First-principles data

monoclinic Bi4 Ge1 Sn1 Te8 (space group No. 10); rVV10; volume per atom: 34.8 Å3/atom
orthorhombic Ba2 Bi2 Mg1 (space group No. 72); DFT (PBEsol); volume per atom: 38.6 Å3/atom
Ge6SnTe8 (space group R-3); r2SCAN+rVV10; volume per atom: 30.9 Å3/atom
TiNb3Al12 (space group Im-3m); MACE-MPA-0 (machine-learned potential); volume per atom: 15.8 Å3/atom
tetragonal Cl3 Li2 Tl1 (space group No. 115); r2SCAN+rVV10; volume per atom: 22.5 Å3/atom
orthorhombic Cs2 K2 Se1 Te1 (space group No. 74); DFT (PBEsol); volume per atom: 41.9 Å3/atom
MgAgCu2 (space group I-4m2); DFT (r2SCAN); volume per atom: 14.5 Å3/atom
monoclinic Hf2 S3 Se3 Zr1 (space group No. 8); r2SCAN+D3(BJ); volume per atom: 23.9 Å3/atom
rhombohedral Ga1 In1 P2 (space group No. 166); DFT (PBEsol); volume per atom: 22.8 Å3/atom
Tl3AsO4 (space group P63); hybrid DFT (HSE06); volume per atom: 23.7 Å3/atom
monoclinic Al2 As1 In4 N5 (space group No. 8); MACE-MPA-0 (machine-learned potential); volume per atom: 15.7 Å3/atom
monoclinic Ba3 Pb1 Sn3 Zn2 (space group No. 8); DFT (PBEsol); volume per atom: 31.9 Å3/atom
rhombohedral Al5 In3 Pt6 Si1 (space group No. 146); AM05; volume per atom: 17.1 Å3/atom
V2MoFe (space group Pmma); DFT (PBEsol); volume per atom: 12.7 Å3/atom
tetragonal La3 N3 Pd2 Si2 (space group No. 139); PET-OMAD-S (machine-learned potential); volume per atom: 17.0 Å3/atom
CaIrO3-type NaCoF₃; DFT (PBEsol); volume per atom: 11.2 Å3/atom; vs expt.: NaCoF3 (Pnma): volume = 11.83 Å³/atom (293 K, diffraction)
tetragonal Al3 Co1 (space group No. 136); EAM (force field); volume per atom: 14.9 Å3/atom
monoclinic Ge1 Ir1 Pt1 Si3 (space group No. 8); PET-OMat-S (machine-learned potential); volume per atom: 16.5 Å3/atom
TaMoN2 (space group P2); DFT (PBEsol); volume per atom: 10.3 Å3/atom
tetragonal Co2 Pt1 (space group No. 139); MEAM (force field); volume per atom: 12.7 Å3/atom
rhombohedral Ge1 Mg1 O6 Y2 (space group No. 148); DFT (PBEsol); volume per atom: 10.9 Å3/atom
trigonal Pd1 Pt2 Sn6 (space group No. 164); DFT (PBEsol); volume per atom: 22.3 Å3/atom
AgNbSe3 (space group Cmcm); PET-OMAD-S (machine-learned potential); volume per atom: 20.5 Å3/atom
orthorhombic Ru6 Ta3 Ti2 W1 (space group No. 44); DFT (PBEsol); volume per atom: 14.9 Å3/atom